Benchmark for RbNiF3 (Pm-3m)

### Lattice constant a
| source | value | notes |
|---|---|---|
| DFT-LDA | 3.955 Å | calculated |
| measured | 4.07 Å | 3C perovskite, X-ray diffraction |
| measured | 4.074 Å | - |
| measured | 4.077 Å | cubic perovskite, metastable high-pressure phase |